MACE-MPA-0 (machine-learned potential) gives cuprite (Cu$_2$O) (+4.5% [110] uniaxial strain) (remark: without LO-TO splitting) a top zone-centre optical mode of 594 cm⁻¹. In experiments on unstrained Cu2O (Pn-3m), the highest zone-centre phonon is 79 meV (Γ4- (Γ15-) mode).

PBE predicts that SiGe (space group Cm) (biaxially strained by +1.6% in the (010) plane, cell otherwise fixed) has a mean nearest-neighbour distance of 2.431 angstrom, a shortest Si–X distance (X in the first shell) of 2.399 angstrom and a longest Si bond length in the first coordination shell of 2.466 angstrom.

PBEsol predicts that VCo2NiSi2 (space group P21/m) has a density of states N(E) averaged over approximately E$_F$ ± 0.4 eV of 0.873 states/eV per atom.

HSE06 gives antifluorite Li$_2$Se ((110) in-plane biaxial strain of +1.5%) a computed direct band gap of 4.133 eV.

LDA predicts that InGa$_2$Al$_2$N$_5$ (indium gallium aluminum nitride) (space group Cm) has an atomic volume of 11.5 Å3/atom.

r2SCAN gives LaPrCl$_6$ (lanthanum praseodymium chloride) (space group P$\bar{6}$) (biaxially strained by +2.4% in the (0001) plane, cell otherwise fixed) a total magnetic moment per atom of 0.25 μB per atom.

PET-MAD-S 1.6 (machine-learned potential) gives NbHfCN (space group R3m) (-1.5% [0001] uniaxial strain) a total energy per atom referenced to zero strain of 2.689 meV/atom and a uniaxial stress (tension positive) of -4.948 GPa.

PBE gives diaspore-type ScHO$_2$ a formation enthalpy of -2.62 eV/atom. As measured, ScHO2 (orthorhombic) has a formation enthalpy of -1093.3 kJ/mol (298 K).

PBE gives Ba$_2$LaTaO$_6$ (barium lanthanum tantalum oxide) (space group R$\bar{3}$) ((0001) in-plane biaxial strain of +1%) an atomic volume of 16.7 Å3/atom.

LDA gives Ga2AlP3 (space group I-4m2) (at 4 GPa) a computed E$_{gap}$ of 1.44 eV.

PET-OMat-S (machine-learned potential) gives β-Si$_3$N$_4$ (space group P6$_3$/m) an atomic volume of 10.6 Å3/atom. In the lab, it shows a volume of 10.40 Å³/atom (295 K, diffraction).

r2SCAN gives Al$_2$Ga$_2$N$_3$Sb (space group Pm) ((001) in-plane biaxial strain of -2.25%) a density of states N(E) averaged over approximately E$_F$ ± 0.2 eV of 0.080 states/eV per atom.

PBEsol predicts that Sr3Pb3Nb4S16 (space group C2/m) (remark: doubtful) has a harmonic average of the effective mass of holes over crystal directions of 2.060 m0.

SevenNet-l3i5+D3(BJ) (machine-learned potential) predicts that zinc-blende HfC (space group F-43m) (-1.2% uniaxial strain along [111]) has a total energy per atom referenced to zero strain of 1.015 meV/atom and a uniaxial stress (tension positive) of -1.690 GPa.

PET-OMAD-S (machine-learned potential) predicts that AlB$_3$As$_4$ (space group Imm2) (remark: doubtful: it includes the strain energy of another functional's geometry) has a formation enthalpy of 0.56 eV/atom.

MACE-MPA-0 (machine-learned potential) gives intermetallic FeCoPd (space group P3m1) a lowest zone-centre optic mode frequency (negative when imaginary) of 90.06 cm⁻¹.

r2SCAN gives SiSn (space group I-4m2) a density of states N(E) averaged over approximately E$_F$ ± 0.2 eV of 0.377 states/eV per atom and a mean Fermi velocity ⟨v$_F$⟩ of 12.87 10⁵ m/s.

PBE gives HfCaO$_2$S (space group P4/mmm) (under an applied pressure of 6 GPa) an atomic volume of 16.3 Å3/atom.

SevenNet-0 (machine-learned potential) gives TlInBi2 (space group P4/mmm) a lowest zone-centre optic mode frequency (negative when imaginary) of -31.18 cm⁻¹.

PET-OMat-S (machine-learned potential) gives TiCoNi$_3$Si$_{10}$ (titanium cobalt nickel silicide) (space group R3m) (remark: without LO-TO splitting) a top zone-centre optical mode of 390 cm⁻¹.

GW (G0W0 from PBE) predicts that YIn$_5$N$_6$ (yttrium indium nitride) (space group P$\bar{3}$m1) has a computed E$_{gap}$ of 0.81 eV.

PET-OMAD-S (machine-learned potential) predicts that GeSn$_4$C (space group P3m1) has a formation enthalpy of 0.49 eV/atom.

r2SCAN gives Ba$_3$HfTi$_2$O$_9$ (barium hafnium titanium oxide) (space group Pmm2) (+0.8% [010] uniaxial strain) an atomic volume of 13.5 Å3/atom.

PET-OMat-S (machine-learned potential) gives intermetallic ZrTiCr$_2$Fe$_2$ (space group Amm2) a lowest zone-centre optic mode frequency (negative when imaginary) of 99.84 cm⁻¹.